α-GaPO4 (P3121): theory against experiment

C44
- lab: 37.7 GPa (experiment quoted from Wallnöfer et al.)
- calculated, DFT-r2SCAN: 37.3 GPa

Electronic dielectric constant
- lab: 2.57 (optical)
- calculated, DFT (LDA): 2.781
- calculated, r2SCAN shifted to the HSE06 gap: 2.53
- calculated, DFT-HSE06: 2.53
- calculated, DFT-PBE: 2.677
- calculated, DFT-r2SCAN: 2.6
- calculated, DFT-PBEsol: 2.73

Density
- lab: 3570 kg/m³, or 3.57 g/cm³
- calculated, DFT-r2SCAN: 3.55 g/cm³
- calculated, DFT-PBEsol: 3.518 g/cm³
- calculated, r2SCAN+rVV10: 3.66 g/cm³
- calculated, HSEsol: 3.55 g/cm³
- calculated, DFT-HSE06: 3.42 g/cm³
- calculated, DFT-PBE: 3.353 g/cm³
- calculated, DFT (LDA): 3.702 g/cm³

Lattice constant a
- lab: 4.874 Å (α-quartz structure, 173 K, diffraction)
- lab: 4.899 Å (293 K, diffraction)
- lab: 4.903 Å (291 K, powder X-ray diffraction)
- lab: 4.873 Å (173 K, diffraction)
- calculated, DFT-PBE: 5.01 Å
- calculated, DFT-r2SCAN: 4.905 Å
- calculated, DFT-PBEsol: 4.924 Å
- calculated, DFT (LDA): 4.831 Å

Band gap
- lab: 7.1 eV
- calculated, PBEsol+D3: 4.37 eV
- calculated, DFT (LDA): 4.27 eV
- calculated, GW (G₀W₀@r2SCAN): 8.31 eV
- calculated, SCAN: 4.92 eV
- calculated, DFT-r2SCAN: 5.41 eV
- calculated, HSEsol: 6.73 eV
- calculated, HSE06@PBE: 6.31 eV
- calculated, AM05: 4.59 eV
- calculated, G0W0 with spin-orbit coupling: 8.30 eV
- calculated, DFT-HSE06: 6.68 eV
- calculated, DFT-PBEsol: 4.57 eV
- calculated, DFT-PBE: 4.41 eV
- calculated, DD-r2SCANH with spin-orbit coupling: 9.16 eV
- calculated, PBE+D4: 4.41 eV

C12
- lab: 21.81 GPa (alpha-quartz type, single crystal, 298 K)
- lab: 21.04 GPa (single crystal, Brillouin scattering)
- lab: 21.8 GPa (experiment quoted from Wallnöfer et al.)
- calculated, DFT-r2SCAN: 21.9 GPa

C13
- lab: 24.87 GPa (alpha-quartz type, single crystal, 298 K)
- lab: 24.9 GPa (experiment quoted from Wallnöfer et al.)
- calculated, DFT-r2SCAN: 25.2 GPa

Static dielectric constant
- lab: 6.1 (alpha-quartz type, single crystal, in the basal plane, 298 K, unclamped, at 1 kHz)
- calculated, DFT (LDA): 5.942
- calculated, DFT-PBE: 5.841
- calculated, DFT-PBEsol: 5.856
- calculated, DFT-r2SCAN: 5.56

Volume
- lab: 12.60 Å³/atom (173 K, diffraction)
- lab: 12.74 Å³/atom (293 K, diffraction)
- calculated, PBE+D4: 12.62 Å³/atom
- calculated, DFT-r2SCAN: 12.83 Å³/atom
- calculated, CHGNet 0.3.0 (machine-learned potential): 13.89 Å³/atom
- calculated, PBE+D3(BJ): 12.8 Å³/atom
- calculated, r2SCAN+rVV10: 12.46 Å³/atom
- calculated, DFT-PBE: 13.59 Å³/atom
- calculated, DFT-HSE06: 13.32 Å³/atom
- calculated, PET-OMAD-S (machine-learned potential): 12.99 Å³/atom
- calculated, DFT-PBEsol: 12.95 Å³/atom
- calculated, HSEsol: 12.84 Å³/atom
- calculated, SevenNet-0+D3(BJ) (machine-learned potential): 12.95 Å³/atom
- calculated, PET-OMat-S+D3(BJ) (machine-learned potential): 12.92 Å³/atom
- calculated, DFT (LDA): 12.31 Å³/atom
- calculated, SevenNet-l3i5 (machine-learned potential): 13.58 Å³/atom

C33
- lab: 102.13 GPa (alpha-quartz type, single crystal, 298 K)
- lab: 103.9 GPa (single crystal, Brillouin scattering)
- lab: 102.1 GPa (experiment quoted from Wallnöfer et al.)
- calculated, DFT-r2SCAN: 105 GPa